{"compound": "SnBaSeTe", "space_group": "Pmm2, No. 25", "method": "OFR2", "theoretical band gap [eV]": 0.5}
{"compound": "WNb4Ta", "space_group": "C2/m, No. 12", "method": "PBEsol+DMFT", "theoretical band gap [eV]": 0.0}
{"compound": "Sc2PbSnO6", "space_group": "R3", "system": "+3% biaxial strain in the (0001) plane", "method": "SG4", "theoretical band gap [eV]": 2.1}
{"compound": "WO3", "space_group": "Pnma, No. 62", "method": "DFT-PBEsol", "theoretical band gap [eV]": 0.7, "experiment": "WO3 (P21/c): band gap 2.8 eV (n-type)"}
{"compound": "AlB5N6", "space_group": "P3m1, No. 156", "system": "+0.75% biaxial strain in the (0001) plane", "method": "DFT-HSE06", "theoretical band gap [eV]": 5.0}
{"compound": "In2ZnMgSr", "space_group": "I-4m2, No. 119", "method": "DFT-HSE06", "theoretical band gap [eV]": 0.0}
{"compound": "AuSiAs", "space_group": "R3m, No. 160", "system": "+1.5% uniaxial strain along [11-20]", "method": "TASK", "theoretical band gap [eV]": 1.5}
{"compound": "ZnCaRb2F6", "space_group": "Fm-3m, No. 225", "system": "on the lattice of Rb2CaCdF6", "method": "DFT-HSE06", "theoretical band gap [eV]": 7.6}
{"compound": "Te", "space_group": "P3121, No. 152", "system": "+3% shear strain between [0001] and [1-100]", "method": "DFT-HSE06", "theoretical band gap [eV]": 0.9, "experiment": "unstrained Te (trigonal, P3121): band gap 0.32 eV (quoted from earlier literature)"}
{"compound": "NiFe2Mn2", "space_group": "I4mm, No. 107", "system": "+0.5% uniaxial strain along [001]", "method": "DFT-HSE06", "theoretical band gap [eV]": 0.0}
{"compound": "Co4Ge", "space_group": "I4/m, No. 87", "method": "DFT-HSE06", "theoretical band gap [eV]": 0.0}
{"compound": "HgCd3Te4", "space_group": "R3m, No. 160", "system": "at 0.5 GPa", "method": "HSE12", "theoretical band gap [eV]": 1.2, "experiment": "Cd0.75Hg0.25Te (alloy, F-43m): optical gap 1.15 eV (film, electrodeposited as x = 0.72, annealed at 300 C with Hg loss, optical absorption)"}
{"compound": "C54-TiSi2", "system": "+2.4% uniaxial strain along [001]", "method": "PBEsol+DMFT", "theoretical band gap [eV]": 0.0, "experiment": "unstrained TiSi2 (Fddd): band gap 0 eV (a metal, no gap)"}
{"compound": "GaB2As3", "space_group": "P3m1", "system": "on the lattice of GaB2P3", "method": "HSE12", "remark": "doubtful", "theoretical band gap [eV]": 0.4}
{"compound": "Zr2Sc8CdMg", "space_group": "I4/mmm, No. 139", "system": "+1.6% biaxial strain in the (110) plane, other dimensions held", "method": "DFT (LDA)", "theoretical band gap [eV]": 0.0}
{"compound": "SiGe", "space_group": "R-3m, No. 166", "system": "+1.5% biaxial strain in the (0001) plane", "method": "GLLB-SC", "theoretical band gap [eV]": 0.6, "experiment": "Si0.5Ge0.5 (alloy, amorphous): optical gap 1.45 eV (film, hydrogenated a-Si,Ge:H, about 50 at.% Ge, glow discharge, Tauc plot)"}
{"compound": "CsNaHgTe2", "space_group": "I-4m2", "method": "TASK", "theoretical band gap [eV]": 1.3}
{"compound": "F", "space_group": "Fmmm", "system": "at 1 GPa", "method": "PBEsol+D3", "theoretical band gap [eV]": 2.3}
{"compound": "VPtTe4", "space_group": "P-3m1", "method": "rVV10", "theoretical band gap [eV]": 0.0}
{"compound": "MgCa2Se3", "space_group": "P-3m1, No. 164", "system": "on the lattice of Ca2MgS3", "method": "GW (G0W0@LDA)", "theoretical band gap [eV]": 3.1}
{"compound": "IrSr2H5", "space_group": "I4mm, No. 107", "system": "+3.6% uniaxial strain along [001], other dimensions held", "method": "DFT-r2SCAN", "theoretical band gap [eV]": 0.9}
{"compound": "In8SnPb", "space_group": "C2/m", "method": "HSE12s", "theoretical band gap [eV]": 0.0}
{"compound": "Al4NAs2Sb", "space_group": "I-4, No. 82", "system": "on the lattice of Ga4NAs2Sb", "method": "DFT-HSE06", "theoretical band gap [eV]": 0.7}
{"compound": "zinc blende AlN", "system": "-1.5% uniaxial strain along [111], other dimensions held", "method": "DFT-HSE06", "theoretical band gap [eV]": 4.6, "experiment": "unstrained AlN (zincblende, F-43m): band gap 5.4 eV (0 K)"}
{"compound": "ScHBr2", "space_group": "P63/mmc, No. 194", "system": "on the lattice of LuHBr2", "method": "HSE06+D3(BJ)", "theoretical band gap [eV]": 3.5}
{"compound": "SnGa2Si3O11", "space_group": "P1, No. 1", "method": "HSE06+D3(BJ)", "theoretical band gap [eV]": 4.5}
{"compound": "TaV2MoC4", "space_group": "Pmm2, No. 25", "method": "DFT-PBEsol", "theoretical band gap [eV]": 0.0}
{"compound": "Bi6Ga5In", "space_group": "P3m1, No. 156", "system": "-3% biaxial strain in the (0001) plane, other dimensions held", "method": "LAK", "theoretical band gap [eV]": 0.0}
{"compound": "SnSi4C5", "space_group": "I-4m2, No. 119", "method": "DFT-r2SCAN", "theoretical band gap [eV]": 1.4}
{"compound": "HfSn4S4Se6", "space_group": "P3m1, No. 156", "system": "on the lattice of Sn4GeS4Se6", "method": "HSE06+D3(BJ)", "theoretical band gap [eV]": 1.3}
{"compound": "AlGa2As3", "space_group": "Pmm2, No. 25", "method": "DFT-r2SCAN", "theoretical band gap [eV]": 1.4}
{"compound": "AuZrCl6", "space_group": "P-1, No. 2", "system": "-2% biaxial strain in the (010) plane", "method": "HSE06+D3(BJ)", "theoretical band gap [eV]": 0.0}